DFT results

formula & space group & system & method & remark & calculated band gap [eV] & observed \\
\hline
Hf2Al & I4/mcm & - & RPBE & - & 0.00 & - \\
ordered PbS$_{0.5}$Se$_{0.5}$ & C2/m, #12 & (010) facet, 8.4 Å film & GGA-PBEsol & - & 1.09 & bulk PbS0.5Se0.5 (alloy, Fm-3m): band gap = 0.33 eV (300 K) \\
AlAuLi$_{2}$As$_{2}$ & R3m, #160 & (11-20) facet, 8.5 Å film & revPBE+D3(BJ) & - & 0.60 & - \\
ordered W$_{0.5}$Mo$_{0.5}$SSe & Cm, #8 & freestanding sheet, 3 layers & HSE06@PBE & - & 0.82 & W0.5Mo0.5SSe (alloy, P63/mmc): optical gap = 1.74 eV (nanostructure, UV-Vis absorbance) \\
Sn$_{2}$HfS$_{6}$ & R-3, #148 & freestanding sheet, 2 layers & HSE06@PBE & - & 1.92 & - \\
LaRbO$_{2}$ & R-3m, #166 & - & HSE06@PBE & - & 5.01 & - \\
β-Si$_{3}$N$_{4}$ & P6$_{3}$/m, #176 & - & GGA-PBEsol & - & 4.17 & Si3N4 (amorphous): band gap = 5.0 eV (stoichiometric) \\
MoCaSrBaO$_{6}$ & F-43m, #216 & - & HSE06@PBE & - & 3.92 & - \\
PtSnSSe$_{3}$ & Pm, #6 & freestanding sheet, 2 layers & HSE & - & 1.37 & - \\
corundum-type In2O3 & R-3c & (0001) surface, 7.4 Å film & HSE06@PBE & - & 2.91 & bulk In2O3 (corundum type, R-3c): band gap = 3.0 eV (approximate) \\
rhombohedral MoS$_{2}$ & - & freestanding sheet, 1 layer & HSE & doubtful: the step to a band edge, which was taken from another method's bands, may not hold here & 2.41 & - \\
CdY$_{4}$As$_{4}$S & R3m, #160 & (11-20) facet, 4.5 Å film & DFT-LDA & - & 0.84 & - \\
antifluorite K$_{2}$Te & - & (111) facet, 19.0 Å film & r²SCAN & - & 2.54 & - \\
ordered Ge$_{0.5}$Si$_{0.5}$O$_{2}$ & P-42$_{1}$m, #113 & (100) facet, 8.7 Å film & HSE & - & 4.68 & - \\
Ga$_{2}$HgTe$_{4}$ & I-42m, #121 & - & HSE06@PBE & - & 1.01 & - \\
MgZnTe2 & P3m1 & - & HSE06@PBE & - & 2.08 & - \\
Hg$_{3}$O$_{2}$Cl$_{2}$ & P2$_{1}$/c, #14 & (010) facet, 10.6 Å film & GGA-PBE & doubtful: the cells may differ in a second way, such as a distortion that only some of them made, so their differences needn't come from the stated change & 1.66 & - \\
Zn$_{2}$CaSb$_{2}$ & - & slab model of the (10-11) surface, about 14 Å thick, with Sn for the outermost Zn & PBE+D3(BJ) & - & 0.35 & - \\
ordered Mg$_{0.5}$Zn$_{0.5}$O & C2/m, #12 & (010) facet, 4.5 Å film & HSE & doubtful: the step to a band edge, which was taken from another method's bands, may not hold here & 1.63 & Mg0.5Zn0.5O (alloy, P63mc): band gap = 4.5 eV (film) \\
ordered Ge$_{0.125}$Si$_{0.875}$ & Cmm2, #35 & (010) facet, 14.2 Å film, hydrogen-capped & HSE06@PBE & - & 1.05 & - \\
AlCr$_{2}$As & P2$_{1}$, #4 & (100) facet, 4.7 Å film & GGA-PBE & - & 0.00 & - \\
InGaSe2 & - & sheet & r²SCAN & - & 2.04 & - \\
InI & Cmcm, #63 & freestanding sheet, 3 layers & PBE0@PBE & - & 2.61 & - \\
ordered Sn$_{0.25}$Si$_{0.75}$ & R3m, #160 & (11-20) facet, 8.1 Å film, hydrogen-capped & RPBE & - & 1.23 & - \\